With r2SCAN+U, we obtain for Ca2Fe4O11Sr2 in C2 a largest local moment of 3.79 μB, a saturation magnetic polarisation Js of 0.00 T and an E(lowest non-FM order) − E(FM) of -68 meV per magnetic atom. Calculations on NiO3Pm in P21/m with r2SCAN+U (remark: 4f moments left out) yield a largest local moment of 1.06 μB, a saturation magnetic polarisation Js of 0.00 T and an E(lowest non-FM order) − E(FM) of -7 meV per magnetic atom. With r2SCAN+rVV10, we obtain for LaO6OsTc in P312 a largest local moment of 1.61 μB and a saturation magnetic polarisation Js of 0.00 T. With r2SCAN+U, we obtain for BFeMnO4 in Pnma a largest local moment of 4.13 μB, a saturation magnetic polarisation Js of 0.00 T and an E(lowest non-FM order) − E(FM) of -80 meV per magnetic atom. With DFT-r2SCAN, we obtain for Cu3O4Pt in P2/c a largest local moment of 0.59 μB, a saturation magnetic polarisation Js of 0.00 T and an E(lowest non-FM order) − E(FM) of -25 meV per magnetic atom. Calculations on Fe3Ti2Zn2 in P6/mmm with DFT-PBE yield a largest local moment of 1.82 μB, a saturation magnetic polarisation Js of 0.31 T and an abs(P(EF)) of 9 %. With r2SCAN+U, we obtain for Ba3BiF5Mn in R-3m a largest local moment of 4.48 μB, a saturation magnetic polarisation Js of 0.00 T and an E(lowest non-FM order) − E(FM) of -149 meV per magnetic atom. Calculations on Fe2Li5N4 in I222 with DFT-r2SCAN yield a largest local moment of 2.91 μB and a saturation magnetic polarisation Js of 0.00 T. Calculations on GdThGe4 in P6/mmm with DFT-r2SCAN yield a largest local moment of 7.09 μB, a saturation magnetic polarisation Js of 0.00 T, an abs(P(EF)) of 0.0 % and an E(lowest non-FM order) − E(FM) of -3 meV per magnetic atom. With DFT-PBE, we obtain for EuF6Si in R-3 a largest local moment of 6.75 μB, a saturation magnetic polarisation Js of 0.60 T and an E(lowest non-FM order) − E(FM) of 0.0 meV per magnetic atom. Calculations on hexagonal CsF3Ni in P63/mmc with r2SCAN+U (remark: the magnetic order is undecided) yield a largest local moment of 1.73 μB, a saturation magnetic polarisation Js of 0.27 T and an E(lowest non-FM order) − E(FM) of 0.0 meV per magnetic atom. In the lab, it shows an ordered moment of 2.26 μB (for Ni, neutron diffraction). In the lab, CsF3Ni (phase not stated) shows a saturation moment per atom of 0.12 μB (4.2 K, not the form ordering near 2.7 K). Calculations on GeMn6Sn5Ti in P6mm with DFT-r2SCAN yield a largest local moment of 3.66 μB, a saturation magnetic polarisation Js of 0.00 T and an abs(P(EF)) of 0.0 %. Calculations on IrLi4O4 in Pmmm with DFT-r2SCAN yield a largest local moment of 0.88 μB, a saturation magnetic polarisation Js of 0.00 T and an E(lowest non-FM order) − E(FM) of -125 meV per magnetic atom. Calculations on LaMnNiO6Y in Pc with DFT-r2SCAN yield a largest local moment of 2.55 μB, a saturation magnetic polarisation Js of 0.00 T and an E(lowest non-FM order) − E(FM) of -1 meV per magnetic atom. With r2SCAN+rVV10, we obtain for ITeTi in R3m (remark: the magnetic order is undecided) a largest local moment of 0.89 μB, a saturation magnetic polarisation Js of 0.00 T and an E(lowest non-FM order) − E(FM) of -1 meV per magnetic atom. Calculations on GdO6ScW in P321 with r2SCAN+U (remark: the magnetic order is undecided) yield a largest local moment of 6.82 μB, a saturation magnetic polarisation Js of 0.71 T and an E(lowest non-FM order) − E(FM) of 0.0 meV per magnetic atom. With r2SCAN+U, we obtain for FeLiO2 in P4/mmm a largest local moment of 3.85 μB, a saturation magnetic polarisation Js of 0.00 T and an E(lowest non-FM order) − E(FM) of -252.2 meV per magnetic atom. Measurements on FeLiO2 (tetragonal, I41/amd) find an ordered moment of 4.5 μB (for Fe, 77 K). Calculations on CoFe2Se4 in P21/m with DFT-r2SCAN (remark: the magnetic order is undecided) yield a largest local moment of 3.26 μB, a saturation magnetic polarisation Js of 0.00 T and an abs(P(EF)) of 0.0 %. Calculations on BrEu3O4 in Cmcm with DFT-PBE yield a largest local moment of 6.15 μB, a saturation magnetic polarisation Js of 1.52 T, an abs(P(EF)) of 100 % and an E(lowest non-FM order) − E(FM) of 43 meV per magnetic atom. With r2SCAN+U, we obtain for Ca2CoO4 in Fd-3m a largest local moment of 3.07 μB, a saturation magnetic polarisation Js of 0.00 T and an E(lowest non-FM order) − E(FM) of -15 meV per magnetic atom. Calculations on CuF4K2 in I4/mmm with DFT-r2SCAN (remark: the magnetic order is undecided) yield a largest local moment of 0.77 μB, a saturation magnetic polarisation Js of 0.11 T, an abs(P(EF)) of 100 % and an E(lowest non-FM order) − E(FM) of 0.0 meV per magnetic atom. Calculations on γ-Fe2O4Si with DFT-PBE yield a largest local moment of 3.42 μB, a saturation magnetic polarisation Js of 1.33 T, an abs(P(EF)) of 100 % and an E(lowest non-FM order) − E(FM) of 73 meV per magnetic atom. In experiments on Fe2O4Si (fayalite, Pnma), the ordered moment is 4 μB (for Fe, 10 K, M2 site, neutron diffraction). With DFT-r2SCAN, we obtain for GaMn3 in Pm-3m (remark: the magnetic order is undecided) a largest local moment of 3.63 μB, a saturation magnetic polarisation Js of 0.00 T, an abs(P(EF)) of 0.0 % and an E(lowest non-FM order) − E(FM) of -69 meV per magnetic atom. Measurements on GaMn3 (D0_22, I4/mmm) find an ordered moment of 3.29 μB (for Mn, 2b site, total magnitude, tilted 21 deg from c-axis, neutron diffraction) and a saturation magnetisation of 0.23 T (298 K). With DFT-r2SCAN, we obtain for Al2Co3Mn3 in Pn-3m a largest local moment of 3.15 μB, a saturation magnetic polarisation Js of 0.73 T, an abs(P(EF)) of 100 % and an E(lowest non-FM order) − E(FM) of -109 meV per magnetic atom.